Calculated properties

crystal  space group  functional  formation energy [eV/atom]  measured
rhombohedral Sn4Ni3  No. 166  DFT (r2SCAN)  -0.17  Sn4Ni3 (C2/m): formation enthalpy = -168 kJ/mol
orthorhombic Ir2La3Ge3  No. 63  DFT (r2SCAN)  -0.91  -
YScC  C2/m  r²SCAN+rVV10  -0.50  -
orthorhombic Al3Rh4Mn  No. 47  DFT (r2SCAN)  -1.02  -
Nb12Sn3Bi  Pmmm  DFT (r2SCAN)  -0.18  -
monoclinic Sn2In2Ir3  No. 12  DFT (r2SCAN)  -0.16  -
La7Pd3  P63mc  DFT (r2SCAN)  -0.53  -
monoclinic Ag4ScY  No. 12  DFT (r2SCAN)  -0.29  -
Li2Tl2PuSe4  C2/m  r²SCAN+rVV10  -1.15  -
Y4P2Se  R-3m  r²SCAN+rVV10  -1.70  -
monoclinic Ti3Am2O8  No. 12  r²SCAN+U  -3.31  -
Ni2RhIr  I-4m2  DFT (r2SCAN)  0.01  -
monoclinic CdAgCl3  No. 12  r²SCAN+rVV10  -1.10  -
monoclinic In2Au3Ag4  No. 12  DFT (r2SCAN)  -0.13  -
Zr8Co3Cu  C222  DFT (r2SCAN)  -0.14  -
orthorhombic YbCsI3  No. 62  r²SCAN+rVV10  -1.77  -
tetragonal NiLi3OF3  No. 123  r²SCAN+U  -2.64  -
cubic SnIrCoZr  No. 216  DFT (r2SCAN)  -0.59  -
rhombohedral RbAlSe2O7  No. 166  DFT (r2SCAN)  -1.59  -
monoclinic ThAu2K2Te4  No. 12  r²SCAN+rVV10  -0.98  -
monoclinic PmTlSiS4  No. 11  r²SCAN+rVV10  -1.37  -
tetragonal IrRuGdSi2  No. 119  DFT (r2SCAN)  -1.08  -
rhombohedral Bi2AuK2Cs3  No. 166  r²SCAN+rVV10  -0.57  -
orthorhombic Ta8BaO14  No. 55  DFT (r2SCAN)  -2.84  -
orthorhombic EuNaPO4  No. 63  DFT (r2SCAN)  -2.77  -
rhombohedral GaCa2NaCl6  No. 146  r²SCAN+rVV10  -2.24  -
tetragonal Pt2Y5Sb  No. 140  DFT (r2SCAN)  -1.10  -
ScTe  P-6m2  r²SCAN+rVV10  -1.30  -
Tl3NpTe4  Cmmm  r²SCAN+rVV10  -0.59  -
cubic Ga12RhSc4  No. 229  DFT (r2SCAN)  -0.58  -
trigonal AlFeVC  No. 164  DFT (r2SCAN)  -0.26  -
cubic Ga3Hf  No. 221  DFT (r2SCAN)  -0.37  Ga3Hf (I4/mmm): formation enthalpy = -169 kJ/mol (give or take 0.028, by direct synthesis calorimetry)